## HfO2 (hafnium oxide) (I4_1/amd), temperature: 300
Boltzmann equation in PET-OMat, on a structure that the potential relaxed and DFT didn't results
orientationally averaged κph at T = 300 K from the BTE with MLIP force constants: 16.95 W/mK
lattice thermal conductivity along the most conductive direction at 300 K from the Boltzmann transport equation with a machine-learned potential: 20.44 W/mK
lattice thermal conductivity along the least conductive direction at 300 K (BTE, machine-learned potential): 9.97 W/mK
max/min LTC anisotropy at 300 K (MLIP-BTE): 2.05
κL,avg (300 K, isotopically pure, BTE, MLIP): 17.02 W/mK
average phonon linewidth-to-frequency ratio at 300 K from the Boltzmann transport equation with a machine-learned interatomic potential: 1.47 %
experiment: HfO2 (phase not stated): thermal conductivity 1.7 W/(m K) (298 K, typical insulator ceramic, specific gravity 9.0)

## Heusler Ru2TaGa, (111) surface plane
r2SCAN results
E_surf: 3.19 J/m2

## Sc3TeSe (P6_3mc)
r2SCAN results
remark: the magnetic order is undecided
magnetization M: 0.00 μB per atom

## ZrTi3 (Pmmn)
r2SCAN, from the Fermi surface results
mean plasma frequency: 3.27 eV

## AgInTeSe (I212121), (012) surface
r2SCAN results
E_surf: 0.32 J/m2

## K5NaNi4O8 (potassium sodium nickel oxide) (Amm2)
r2SCAN+U results
calculated density: 3.41 g/cm^3

## SrCl2F4 (Fddd), (110) surface plane
r2SCAN results
ionization potential (IP): 7.60 eV

## half-Heusler LaPdBi
HSE06 results
theoretical VBM–CBM gap: 0.47 eV
experiment: band gap 0.05 eV (polycrystal, thermal activation of resistivity above room temperature)

## intermetallic Mn3Al5 (I4/mmm)
r2SCAN results
heat of formation: -0.28 eV per atom

## ZnMn3O4 (I-42m)
r2SCAN+U results
magnetization M: 0.00 μB per atom

## Hf3TiN4 (hafnium titanium nitride) (Pm-3m), spin-orbit: if heavy
Eliashberg theory (on r2SCAN's linear response, with PBEsol's spin-orbit correction) results
isotropic Eliashberg Tc (r2SCAN, SOC-corrected where applicable): 16.1 K
anisotropic Eliashberg Tc with the r2SCAN functional (incl. SOC correction, if any): 16.5 K
electron-phonon coupling strength from r²SCAN with any correction for spin-orbit interaction: 1.07
r2SCAN logarithmically averaged phonon energy ħω_log, with the spin-orbit coupling correction if any: 21.6 meV
electronic heat capacity coefficient calculated with r2SCAN, after any correction for spin-orbit interaction: 14.16 mJ/(mol K²)
clean-limit London penetration depth (r2SCAN, with any spin-orbit correction): 35 nm

## rhombohedral PbNb2O6 (R3m)
r2SCAN results
mean atomic volume: 13.8 Å^3/atom
experiment: volume 13.62 Å³/atom (diffraction)

## Mo3Tc2Si3 (molybdenum technetium silicide) (I4/m)
r2SCAN results
magnetization M: 0.00 μB per atom

## intermetallic LiCu2Zn2Al7 (P4/mmm), (106) surface plane
r2SCAN results
workfunction: 4.08 eV

## CdIn2SiTe4 (I-42m)
r2SCAN results
heat of formation: -0.26 eV per atom

## HgGa2Si6Se2 (P-3m1)
r2SCAN+rVV10 results
heat of formation: -0.23 eV per atom